Computed values

| Crystal | Space group | Case | Method | Volume [Å³/atom] | experiment |
|---|---|---|---|---|---|
| Al2Te5 | C2/m, #12 | - | r2SCAN+rVV10 | 32.5 | - |
| SrReO3 | Pnma | - | r²SCAN | 12.4 | - |
| Ca3RuCu2 | P-1, #2 | - | r²SCAN | 23.6 | - |
| LaCrCoSi2 | P4/nmm | - | GGA-PBEsol | 16.3 | - |
| Sr2HgTl | Fm-3m, #225 | - | r2SCAN+rVV10 | 31.6 | - |
| PdHfSe3 | P-3m1, #164 | nonmagnetic calculation | r2SCAN+rVV10 | 21.7 | - |
| Gd3In5O12 | P31m, #157 | - | r²SCAN | 14.1 | - |
| Ge2NbO6 | P21/c, #14 | - | r²SCAN | 14.7 | - |
| Cr5B4 | Pmmn, #59 | - | r²SCAN | 8.7 | - |
| CuGa2RhS5 | P1, #1 | - | r2SCAN+rVV10 | 18.9 | - |
| VCrMn4Co6B6 | Pm, #6 | - | r²SCAN | 9.3 | - |
| GaSnTaO6 | P21/c, #14 | - | r2SCAN+rVV10 | 11.0 | - |
| ScFe2Si2 | Pbcm | - | r²SCAN | 13.2 | volume = 13.44 Å³/atom (diffraction) |
| Ta2O2N | P21/m, #11 | nonmagnetic calculation | r²SCAN | 12.4 | - |
| ordered Cs0.25Na1.75S5 | P21/c, #14 | - | HSE | 25.8 | - |
| RuIrSe4 | Pnma | - | r2SCAN+rVV10 | 18.9 | - |